compound & symmetry & system & theory & V/N [Å3/atom] & lab value \\
\hline
C6H6S6 & P21/c & +1.6% uniaxial strain along [010] & HSE06+D3 & 14.1 & unstrained C6H6S6 (P21/c): volume = 13.81 Å³/atom (293 K, diffraction) \\
potassium hexafluoroiridate(IV) & P-3m1, #164 & - & MACE-MPA-0 (machine-learned potential) & 16.3 & volume = 15.00 Å³/atom (diffraction) \\